1. Ga9Ag3Sr in #2, V_{Ga}^0 center (10-fold site), 26-atom host supercell: HSE12s density of states within about 0.4 eV of the Fermi level 0.279 states/eV per atom
2. Ti4TaV3Si8 in Pmm2, neutral Ti vacancy (site 3 of 4), 32-atom cell: DFT-HSE06 density of states within about 0.4 eV of the Fermi level 0.430 states/eV per atom
3. Sn3Ge5 in Cm, Sb substituting for Sn (site 3 of 3), 1 in 12: DFT-r2SCAN density of states within about 0.4 eV of the Fermi level 0.164 states/eV per atom
4. RuKO4 in #88: mBEEF density of states within about 0.4 eV of the Fermi level 0.409 states/eV per atom, spin polarisation near the Fermi level 79.75 %, largest spin moment on one atom 0.510 μB; vs measured: ordered moment 0.57 μB (for Ru, 3.5 K, neutron powder diffraction)
5. Cr3Hf2Si in #194, Y_{Hf} center, 25% Y substitution: DFT-PBEsol density of states within about 0.4 eV of the Fermi level 0.989 states/eV per atom
6. Mg14YSn in Amm2: DFT-HSE06 density of states within about 0.4 eV of the Fermi level 0.402 states/eV per atom
7. SnAg5Mg6 in #12, V_{Mg}^0 center (14-fold site), 24-atom host supercell: DFT-HSE06 density of states within about 0.4 eV of the Fermi level 0.265 states/eV per atom
8. InBi4Te7 in P-3m1, neutral Bi vacancy (site 1 of 2), 36-atom cell: rVV10 (remark: doubtful: the average over energy may be far from the value at the Fermi level itself, and can even change the other way) density of states within about 0.4 eV of the Fermi level 0.308 states/eV per atom
9. PtHfSe2Te2 in #164: r2SCAN+rVV10+SOC density of states within about 0.4 eV of the Fermi level 0.184 states/eV per atom
10. ZnIr2Fe in #123, In_{Zn} center, 1 of 8 replaced: DFT-r2SCAN density of states within about 0.4 eV of the Fermi level 0.665 states/eV per atom, spin polarisation near the Fermi level -0.82 %, net spin moment of the cell 0.143 μB, largest spin moment on one atom 2.973 μB
11. AlFeRuMn in #160, Mn_{Al}^0 center, 32-atom host supercell: DFT-HSE06 density of states within about 0.4 eV of the Fermi level 0.348 states/eV per atom, spin polarisation near the Fermi level -16.71 %, net spin moment of the cell 22.81 μB, largest spin moment on one atom 3.924 μB
12. PtPd2Ni5Si4 in Pm, Ga substituting for Si (next to 5 Ni, 2 Pd and 2 Pt), 1 in 8: vdW-DF-cx density of states within about 0.4 eV of the Fermi level 0.294 states/eV per atom
13. Zr8C3N5 in #8, V_{N}^0 center (site 4 of 5), 48-atom host supercell: DFT (LDA) (remark: doubtful) density of states within about 0.4 eV of the Fermi level 0.264 states/eV per atom
14. Ir3Mg in #139: DFT-PBEsol density of states within about 0.4 eV of the Fermi level 0.676 states/eV per atom
15. TiAl3-type Pd3In in I4/mmm, Ir substituting for In, 1 in 8: optB86b-vdW density of states within about 0.4 eV of the Fermi level 0.762 states/eV per atom
16. Al3Pd in #62, V_{Pd}^0 center, 32-atom host supercell: optB88-vdW density of states within about 0.4 eV of the Fermi level 0.302 states/eV per atom
17. cubic Laves phase YCo2 in Fd-3m, Ca substituting for Y, 1 in 8: DFT-PBEsol density of states within about 0.4 eV of the Fermi level 1.239 states/eV per atom, spin polarisation near the Fermi level -48.24 %, net spin moment of the cell 14.54 μB, largest spin moment on one atom 1.104 μB
18. δ-AuSn in P63/mmc, Ti substituting for Sn, 25% Ti: GAM density of states within about 0.4 eV of the Fermi level 0.775 states/eV per atom
19. RhSrGe2Si in #107, Rh_{i}^0 center, 25-atom host supercell: DFT-HSE06 density of states within about 0.4 eV of the Fermi level 0.333 states/eV per atom
20. SnAgPt6 in #123: DFT-HSE06 density of states within about 0.4 eV of the Fermi level 0.689 states/eV per atom
21. Au, Ca_{Au} center, 1.85% Ca substitution: optB88-vdW density of states within about 0.4 eV of the Fermi level 0.288 states/eV per atom
22. GaIrCaBa in #160: HSE12s density of states within about 0.4 eV of the Fermi level 0.706 states/eV per atom
23. IrRuMgGe in #216, Li_{Mg} center, 1 of 8 replaced: DFT-PBEsol density of states within about 0.4 eV of the Fermi level 0.518 states/eV per atom
24. Zn4PdCa2Si3 in #115, Ni_{Zn} center (site 3 of 3), 1 of 12 replaced: DFT-r2SCAN density of states within about 0.4 eV of the Fermi level 0.339 states/eV per atom
25. Cd2RbCsSb2 in #99, In_{Cd} center, 1 of 8 replaced: vdW-DF2 density of states within about 0.4 eV of the Fermi level 0.130 states/eV per atom
26. Au2RhY in #139, Rh_{i}^0 center, 36-atom host supercell: r2SCAN+SOC density of states within about 0.4 eV of the Fermi level 0.413 states/eV per atom
27. IrNb in #123: DFT-r2SCAN density of states within about 0.4 eV of the Fermi level 0.780 states/eV per atom
28. Y8GeAs4S3 in #166, Sn_{As} center (site 2 of 2), 1 of 8 replaced: DFT-r2SCAN density of states within about 0.4 eV of the Fermi level 0.207 states/eV per atom
29. Al2Zn9Sc3 in #12, Zr_{Sc} center (12-fold site), 1 of 6 replaced: r2SCAN+rVV10+SOC density of states within about 0.4 eV of the Fermi level 0.426 states/eV per atom
30. Sn4NbS6Se4 in #156: rVV10 density of states within about 0.4 eV of the Fermi level 0.226 states/eV per atom
31. Al2CuPd in #123: DFT-HSE06 density of states within about 0.4 eV of the Fermi level 0.168 states/eV per atom
32. Zn3Ni2Ti2 in #166, Pt_{Ni} center, 1 of 8 replaced: DFT-PBEsol density of states within about 0.4 eV of the Fermi level 0.499 states/eV per atom